Simulation summary

Li2TlAsS4 (I-42m), Hg substituting for Li, 1 in 8; LDA; calculated widest band gap in the vicinity of the Fermi level 0.979 eV; calculated energy gap between occupied and unoccupied states 0.000 eV
(001)-oriented orthorhombic FeYO3 surface, 10.3 Å film; PBEsol; mean NN distance 1.964 Å; slab thickness d between the centres of the outermost atoms 9.606 Å; closest atom–atom distance 1.852 Å
PbMn2Cl6 (P-31m), (11-20) surface, 9.7 Å film; PBEsol; specific surface energy 0.22 J/m^2
ordered Sn0.75Ge0.25SSe, substitutional nitrogen on the sulfur site (site 3 of 4) in a sheet, 1 in 12; r2SCAN; electron work function 6.28 eV
GaTaO4 (I41md), Nb substituting for Ta, 1 in 8; HSE06; calculated widest band gap in the vicinity of the Fermi level 3.964 eV; calculated energy gap between occupied and unoccupied states 3.964 eV; vs experiment: undoped GaTaO4 (P2/c): band gap = 4.61 eV (powder, diffuse reflectance)
(110)-oriented AmP surface (#225), 8.0 Å film; PBEsol; spin polarisation in the vicinity of the Fermi level 99.10 %; maximum atom-resolved spin moment 5.952 Bohr magnetons
TaNiGe (Pnma), (010) surface, 3.7 Å film; SG4; electron work function 4.43 eV
(010)-oriented WNb surface (#38), 9.6 Å film; r2SCAN; mean NN distance 2.627 Å; slab thickness d between the centres of the outermost atoms 8.187 Å; closest atom–atom distance 2.459 Å
(101)-oriented Ni2PdPtFe2 surface (#123), 10.2 Å film; HISS; DOS near E_F (about ±0.2 eV) 0.311 states/eV per atom; spin polarisation in the vicinity of the Fermi level -20.23 %
LiCu2TaSe2S2 (P2); r2SCAN; shear sound speed (polycrystalline) 1.752 km s⁻¹; elastic-constant Debye temperature T_D 200.7 K
GeSb2Se2Te2 (#166); PBEsol; lowest ω_opt(Γ) (< 0 if imaginary) 36.44 cm-1
Zr4BN3 (#221), neutral vacant boron site, 32-atom cell; r2SCAN+SOC; DOS near E_F (about ±0.4 eV) 0.296 states/eV per atom
K3BAs2 (#15), substitutional tellurium on the arsenic site, 1 in 8; PBEsol; substitutional energy 0.54 eV
KCsNH5 (#8); r2SCAN (remark: doubtful: the cell and its end members may not have kept one structure); alloy formation enthalpy from the Cm parent compounds Cs2NH5 and K2NH5 7.381 meV atom⁻¹
Ge5Si (P21/m), (100) surface, 13.8 Å film, hydrogen-capped; MS1 (remark: doubtful: it includes the strain energy of another functional's geometry); surface energy referenced to the bulk and molecular H2 0.278 J/m^2
(110)-oriented Cu8Rh surface (#139), 16.1 Å film; LDA; calculated bandgap energy 0.00 eV
(10-10)-oriented In5NiY3 surface (#189), 12.8 Å film; vdW-DF-cx; electron work function 3.29 eV
Ru2NiPt (#99); r2SCAN-L; calculated bandgap energy 0.00 eV
(010)-oriented Nb2Cu3O8 surface (#2), 14.4 Å film; PBEsol (remark: not the ground state; doubtful); electron work function 3.40 eV
ordered In0.25Ga0.75Se, neutral vacant selenium site (site 2 of 4) in a sheet, 32-atom cell, from the pure elements; SevenNet-0+D3(BJ) (machine-learned potential); E_f 2.14 eV
Al2C (#194); MS-B86bl; DOS near E_F (about ±0.2 eV) 0.055 states/eV per atom
KTlS3 (Cc), P substituting for S (next to 2 S), 1 in 24; PBEsol+D3; total magnetic moment per cell 1 Bohr magnetons; maximum atom-resolved spin moment 0.360 Bohr magnetons
ordered Hg0.2Zn0.8Se0.4Te0.6 (#8), neutral hydrogen interstitial defect, 30-atom cell; optB88-vdW; calculated energy gap between occupied and unoccupied states 0.000 eV
YbAl2Ge2 (P-3m1), (0001) surface, 20.2 Å film; HSE06 (remark: doubtful); DOS near E_F (about ±0.2 eV) 0.074 states/eV per atom